Computed values

We ran r2SCAN on CsLiCd3O4 (space group Cm) (remark: without LO-TO splitting) and found that its highest-frequency Γ mode without LO–TO splitting is 513 cm-1.
We ran LDA on MoNiAl2 (space group Fm-3m) (+1% biaxial strain in the (001) plane) (remark: without LO-TO splitting) and found that its highest-frequency Γ mode without LO–TO splitting is 335 cm-1.
We ran r2SCAN on zirconium orthogermanate (space group Cmmm, no. 65) (remark: without LO-TO splitting) and found that its highest-frequency Γ mode without LO–TO splitting is 806 cm-1. Experimentally, ZrGeO4 (I41/a) has a highest zone-centre phonon of 802 cm⁻¹ (powder, Raman spectroscopy).
We ran MACE-MPA-0 (machine-learned potential) on AlSnF5 (space group Immm, no. 71) (remark: without LO-TO splitting) and found that its highest-frequency Γ mode without LO–TO splitting is 565 cm-1.
We ran r2SCAN on Pd3Fe2Mn (space group P4/mmm, no. 123) (at the lattice parameters of MnFe2Co3) (remark: without LO-TO splitting) and found that its highest-frequency Γ mode without LO–TO splitting is 324 cm-1.
We ran PET-OMat-S (machine-learned potential) on Ag2PdLiZr8 (space group I4/mmm, no. 139) (shear strain of +3% between the [100] and [001] directions) (remark: without LO-TO splitting) and found that its highest-frequency Γ mode without LO–TO splitting is 388 cm-1.
We ran rVV10 on selenium oxydifluoride (space group Pca21, no. 29) (at p = 8 GPa) (remark: without LO-TO splitting) and found that its highest-frequency Γ mode without LO–TO splitting is 833 cm-1.
When ordered Ta0.5Nb0.5VO5 (space group Amm2, no. 38) is calculated with r2SCAN (remark: without LO-TO splitting), the highest-frequency Γ mode without LO–TO splitting is 998 cm-1.
We ran PBEsol+D4 on gallium(II) bromide (space group C2/m, no. 12) (remark: doubtful: it relaxed to a cell whose proportions differ from the given one's by over 8%; without LO-TO splitting) and found that its highest-frequency Γ mode without LO–TO splitting is 309 cm-1.
We ran PBEsol on SnMgBr6 (space group R-3, no. 148) (remark: without LO-TO splitting) and found that its highest-frequency Γ mode without LO–TO splitting is 226 cm-1.
We ran PBEsol on ordered Cd0.5Zn0.5S0.5Se0.5 (space group R3m, no. 160) (remark: without LO-TO splitting) and found that its highest-frequency Γ mode without LO–TO splitting is 327 cm-1.
When AlTiAu2 (space group Fm-3m, no. 225) is calculated with PET-OMat-S (machine-learned potential) (remark: without LO-TO splitting), the highest-frequency Γ mode without LO–TO splitting is 213 cm-1.
When HgMgSe2 (space group Pmc21) (+2.4% biaxial strain in the (001) plane) is calculated with HSE06 (remark: without LO-TO splitting), the highest-frequency Γ mode without LO–TO splitting is 266 cm-1.
When cubic potassium tantalum oxide (optimized from Pm-3m input geometry) is calculated with r2SCAN (remark: without LO-TO splitting), the highest-frequency Γ mode without LO–TO splitting is 531 cm-1. Experimentally, it has a highest zone-centre phonon of 838 cm⁻¹ (cubic perovskite, 232 K, infrared reflectance).
We ran MACE-MPA-0 (machine-learned potential) on SnTaTi2 (space group Ama2, no. 40) (remark: without LO-TO splitting) and found that its highest-frequency Γ mode without LO–TO splitting is 262 cm-1.
When GaAlBaTe4 (space group P-42m, no. 111) is calculated with PBEsol (remark: without LO-TO splitting), the highest-frequency Γ mode without LO–TO splitting is 323 cm-1.